According to r2SCAN+D3(BJ), Sn2TiTe6 in C2/m has a DOS near E_F (about ±0.2 eV) of 0.567 states/eV per atom.
According to evGW@r2SCAN, Sr2NaO2I in R-3m has a computed minimum direct band gap of 3.842 eV.
At the LDA level, La2Co in R-3m (remark: doubtful: it includes the strain energy of another functional's geometry) shows an enthalpy of formation of -0.10 eV per atom.
At the rev-vdW-DF2 level, ZrOI2 in R3m shows an elastic constant C33 of 38.88 GPa, an elastic constant C44 of 7.78 GPa and an isotropic Poisson ratio (VRH) of 0.301.
At the PET-OMAD-S (machine-learned potential) level, ordered In0.5Al0.25Ga0.25Se in P1 (biaxial ε_∥ = -1.6%, (010) plane) shows an E(ε) − E(0) of 2.310 meV atom⁻¹ and an average in-plane normal stress (+ tensile, − compressive) of -0.905 GPa.
According to r2SCAN, Sr2PtIn3Ga4 in P-4m2 (remark: doubtful) has a DOS near E_F (about ±0.2 eV) of 0.304 states/eV per atom.
According to PET-OMAD-S (machine-learned potential), Pb2MgSSe2 in I4mm has a min. optical phonon freq. at Γ (imag. as negative) of 24.95 cm-1.
At the rMS-RPBEl level, Mn2Fe3Sn3 in Pmmm shows a net magnetic moment μ of 1.78 μ_B/atom.
According to PBEsol, PtNi2In4 in R-3m has a V/N of 18.9 Å3/atom.
At the r2SCAN+D3(BJ) level, C14H4S12 in P-1 ([010] axis strained uniaxially by +2%) shows an electron band mass of 2.58 m₀.
At the HSE06+D3(BJ) level, ordered GaTe0.5Se0.25S0.25 in R3m shows a computed energy gap of 1.20 eV.
According to HSE06, Ag2GeS3 in Cmc2_1 ([010] axis strained uniaxially by -1.2%) has a computed energy gap of 1.77 eV. As measured, Ag2GeS3 (Cmc21) has an optical gap of 2.04 eV (extrapolated as for an indirect gap, at an unstated temperature, by diffuse reflectance, on a polycrystalline sample).
At the GAM level, C8H7BrO2 in P-1 (P = 8 GPa) shows an electron band mass of 3.85 m₀.
According to PBEsol, GeSi6C in R3m has an enthalpy of formation of 0.24 eV per atom.
At the PET-OMAD-S (machine-learned potential) level, MgCd5ZnTe7 in R3m ([11-20] axis strained uniaxially by +2%) shows an E(ε) − E(0) of 1.497 meV atom⁻¹ and a σ (uniaxial, tension positive) of 0.738 GPa.
According to PBEsol, Ni5Ge in Cmme (moments aligned ferromagnetically) has a net magnetic moment μ of 0.08 μ_B/atom.
At the PBEsol level, ordered Sn0.6Ge0.4 in Cm shows a V/N of 23.5 Å3/atom.
At the r2SCAN level, Ta4Nb5 in P-3m1 shows a DOS near E_F (about ±0.2 eV) of 1.325 states/eV per atom.
At the PET-OMat-S (machine-learned potential) level, La2LiAuIn4 in Amm2 shows a bulk modulus B of 53 GPa.
According to PBEsol, Ca5Bi2OSe in P4/mmm has an elastic constant C33 of 96.49 GPa, an elastic constant C44 of 25.69 GPa, an isotropic Poisson ratio (VRH) of 0.232, a longitudinal sound velocity v_l (polycrystalline) of 4.270 km s⁻¹, a transverse elastic wave velocity in the polycrystal of 2.521 km s⁻¹ and a Debye temperature Θ_D from the average sound velocity of 279.9 K.
According to r2SCAN, MgGaAlSe2STe in P1 has an electron band mass of 0.26 m₀.
According to evGW0@PBEsol, C10H4Cl2N2S in P-1 (at 3 GPa) has a computed minimum direct band gap of 2.862 eV.
At the r2SCAN level, MnFe2MgN in P4/mmm (remark: doubtful: it relaxed to a cell whose proportions differ from the given one's by over 8%) shows a longitudinal sound velocity v_l (polycrystalline) of 6.447 km s⁻¹, a transverse elastic wave velocity in the polycrystal of 3.299 km s⁻¹ and a Debye temperature Θ_D from the average sound velocity of 479.9 K.
According to v2-sregTM, ordered Hf0.25Zr0.25Ti0.5NiSi in Cm ([100] axis strained uniaxially by +2.4%) has a computed energy gap of 0.00 eV.